DFT results

Q: What does r2SCAN give for Bi2PbPd [P4/nmm, No. 129]?
A: The net magnetic moment is 0.00 μB/atom.

Q: What does HSE06 give for LaTeCl [P4/nmm, No. 129]?
A: The calculated band gap is 1.20 eV.

Task: estimate the r2SCAN+rVV10 result for a (10-13) slab of NiLaSb [P63/mmc, No. 194] (nonmagnetic calculation).
Answer: surface energy 1.26 J/m2

Task: estimate the DFT code (r2SCAN) result for Ga-doped Si (10^20.12 cm⁻³) grown at 600 °C.
Answer: log10 of the holes per cm³ 20.12 and supersaturation 0.270 eV

Task: estimate the r2SCAN+rVV10 result for NaCaAs [P4/nmm].
Answer: calculated band gap 1.57 eV

Task: estimate the r2SCAN result for akimotoite (MgSiO3).
Answer: calculated least direct gap 7.21 eV
As measured, MgSiO3 (enstatite, Pbca) has a band gap of 8.8 eV (300 K, normal-incidence specular reflectance).

Q: What does r2SCAN give for KB4O6Br [P3, No. 143]?
A: The net magnetic moment is 0.00 μB/atom.

Q: What does r2SCAN give for Ga2MgY2 [P4/mbm, No. 127]?
A: The volume is 23.3 Å³/atom.

Q: What does r2SCAN+D4 give for NbGaO4 [C2/m, No. 12]?
A: The calculated band gap is 4.06 eV.

Q: What does VASP (PBE-D3) give for H2O adsorbed at the Na site of LiF(001) under +2% strain?
A: The binding energy is 0.401 eV.

Task: estimate the r2SCAN+rVV10 result for Pt5MgCsP2 [P4/mmm, No. 123].
Answer: volume 19.1 Å³/atom

Q: What does RPBE give for a (11-1) slab of AlIr2Y2 [C2/c, No. 15]?
A: The barrier to splitting gaseous N2 in RPBE is 0.42 eV, the barrier to splitting adsorbed N2 in RPBE is 1.08 eV, the transition-state energy for splitting N2 in RPBE is 0.42 eV, the adsorption energy of whole N2 in RPBE is -0.66 eV and the energy of N2's fragments side by side in RPBE is -0.09 eV.

Task: estimate the r2SCAN result for the (110) surface of Pd4P [P-421c].
Answer: work function 4.36 eV

Task: estimate the r2SCAN result for Ni4GeP [Pmc21, No. 26].
Answer: formation energy -0.37 eV/atom

Task: estimate the HSE06 result for HfNBr [Pmmn, No. 59].
Answer: calculated band gap 3.23 eV

Q: What does r2SCAN give for Ca3Si4 [Imma]?
A: The formation energy is -0.52 eV/atom.
Measurements on Ca3Si4 (P63/m) find a formation enthalpy of -284.2 kJ/mol (powder, 298 K, Knudsen effusion mass spectrometry and microbalance).

Task: estimate the PBE result for cubic Laves phase Ir2Th.
Answer: formation energy -0.81 eV/atom
Experimentally, it has a formation enthalpy of -234 kJ/mol (high-temperature direct synthesis calorimetry).

Q: What does r2SCAN give for NaBH3 [C2/m, No. 12]?
A: The calculated band gap is 5.14 eV.

Task: estimate the DFT code (PBEsol) result for Si: silicon with 1 C and 2 In added, and 2 Si removed, structure 103e9d.
Answer: energy from the start -0.03 eV

Q: What does VASP (PBE) give for the NV⁻ colour centre with one back-position Si atom in diamond strained by (+1.8, −0.6, 0)%?
A: The zero-field splitting D is 2585 MHz, the rhombic splitting E is 166 MHz, the contact coupling a of ¹³C at C1 is 93.1 MHz and the dipolar coupling b of ¹³C at C1 is 24.0 MHz.

Task: estimate the r2SCAN result for Pd5Ba4P3 [P1, No. 1].
Answer: calculated band gap 0.00 eV

Task: estimate the r2SCAN result for a (001) slab of PbBaP [P4/nmm, No. 129].
Answer: work function 2.97 eV

Q: What does r2SCAN give for Fe3CdAlB3 [Pmmn] (remark: the magnetic order is undecided)?
A: The largest atomic moment is 2.03 μB, the magnetisation is 0.66 T, the size of the spin polarisation at Fermi level is 1 % and the lead of parallel spins over the best other order is 1 meV per magnetic atom.

Task: estimate the r2SCAN+rVV10 result for K2SiP2 [Ibam].
Answer: formation energy -0.61 eV/atom